Computed values

DFT-HSE06 predicts that NaScSnO₄ (space group Pmc2₁, orthorhombic) has a calculated direct band gap of 4.67 eV and a calculated E_g^SOC of 4.56 eV. DFT-HSE06 gives Y₃Au₃Sb₄ (space group I-43d, cubic) a calculated direct band gap of 1.12 eV, a calculated density of 9.26 g cm⁻³ and an energy above the lowest-energy combination of other phases of -59 meV atom⁻¹. When it is measured, the density is 9.35 g/cm³ (directly measured density). DFT-HSE06 predicts that Nb2O2(Se2O5)(SeO3)2 (space group Pc) has a calculated direct band gap of 3.71 eV. DFT-HSE06 gives double perovskite La₂MgSnO₆ a calculated direct band gap of 6.02 eV and a calculated E_g^SOC of 5.78 eV. DFT-HSE06 predicts that Rb₄OCl₂ (space group I-42d, tetragonal) has a calculated direct band gap of 2.97 eV. PBE0 gives orthorhombic CaZrO3 (space group Pnma) a calculated direct band gap of 6.43 eV, a calculated density of 4.64 g cm⁻³ and an energy above the lowest-energy combination of other phases of -20 meV atom⁻¹. In the lab, it shows a density of 4.621 g/cm³ (perovskite type, X-ray cell volume). DFT-HSE06 predicts that NbSbO4 (space group Pbcn) has a calculated direct band gap of 2.94 eV and a calculated E_g^SOC of 2.75 eV. In experiments on NbSbO4 (Pna21), the band gap is 3.1 eV (powder, diffuse reflectance). In experiments on NbSbO4 (Pna21), the band gap is 3.12 eV (powder). DFT-HSE06 gives podlesnoite (BaCa₂(CO₃)₂F₂) a calculated direct band gap of 6.91 eV, a calculated density of 3.57 g cm⁻³ and an energy above the lowest-energy combination of other phases of 6 meV atom⁻¹. As measured, it has a density of 3.62 g/cm³ (podlesnoite). r²SCAN+U gives PdNb₂O₆ (space group C2/c, monoclinic) a calculated direct band gap of 1.12 eV. r²SCANh gives rubidium tetratitanate (Rb₂Ti₄O₉) (space group C2/m, monoclinic) a calculated direct band gap of 4.59 eV, a calculated E_g^SOC of 4.51 eV, a calculated density of 4.04 g cm⁻³ and an energy above the lowest-energy combination of other phases of -8 meV atom⁻¹. DFT-HSE06 gives Zn2GaO2N (space group Cmc21) a calculated direct band gap of 2.64 eV. DFT-HSE06 gives Ba₄Hf₃O₁₀ (space group I4/mmm, tetragonal) a calculated direct band gap of 5.31 eV and a calculated E_g^SOC of 5.16 eV. DFT-r2SCAN predicts that Tl₃P₁₁ (space group Pbcn, orthorhombic) has a calculated direct band gap of 1.11 eV. DFT-HSE06 gives CaSnCl4 (space group C2/m) a calculated direct band gap of 4.12 eV, a calculated density of 2.46 g cm⁻³ and an energy above the lowest-energy combination of other phases of 28 meV atom⁻¹. DFT-HSE06 gives Na₂HfTe₃ (space group C2/m, monoclinic) a calculated direct band gap of 1.81 eV. DFT-HSE06 gives Na₆CrF₁₂ (space group P-1, triclinic) a calculated direct band gap of 0.90 eV. HSEsol gives MgTa2O6 (space group P42/mnm) a calculated direct band gap of 4.50 eV, a calculated E_g^SOC of 4.45 eV, a calculated density of 7.96 g cm⁻³ and an energy above the lowest-energy combination of other phases of -43 meV atom⁻¹. Experiment gives it a band gap of 4.28 eV (absorption edge in optical transmission) and an optical gap of 4.28 eV (at an unstated temperature, from the absorption edge in transmission, on a single crystal). DFT-HSE06 gives barium pentafluoroaluminate (BaAlF₅) (space group P2₁2₁2₁, orthorhombic) a calculated direct band gap of 10.01 eV. DFT-HSE06 gives ordered Mg₀.₂Cd₀.₈O (space group I-4, tetragonal) a calculated direct band gap of 1.64 eV. DFT-HSE06 gives Ga₄SnO₈ (space group C2/m, monoclinic) a calculated direct band gap of 4.10 eV, a calculated density of 5.81 g cm⁻³ and an energy above the lowest-energy combination of other phases of 2 meV atom⁻¹. DFT-HSE06 gives Cu2CdSnTe2Se2 (space group Fmm2) a calculated direct band gap of 0.53 eV, a calculated density of 5.80 g cm⁻³ and an energy above the lowest-energy combination of other phases of 17 meV atom⁻¹. DFT-HSE06 predicts that CuZn₃GaS₅ (space group P1, triclinic) has a calculated direct band gap of 2.70 eV and a calculated E_g^SOC of 2.70 eV. DFT-r2SCAN predicts that potassium nitrate phase II has a calculated direct band gap of 3.51 eV. DFT-HSE06 predicts that Sr2Ru3O8 (space group C2/m) has a calculated direct band gap of 1.94 eV.